| Formula | Symmetry | System | Functional | Volume [Å³/atom] | observed |
|---|---|---|---|---|---|
| Al7 Ni1 | C2/m | -0.75% (001) biaxial strain | EAM (force field) | 15.1 | - |
| As1 Ga2 In2 Sb3 | Pm | -1% (100) biaxial strain | DFT-PBEsol | 29.5 | - |
| cubic ZnS | - | - | DFT-PBEsol | 19.2 | volume = 19.78 Å³/atom (diffraction) |
| WC-type NbN | P-6m2 | - | DFT-PBEsol | 10.6 | volume = 10.44 Å³/atom (diffraction) |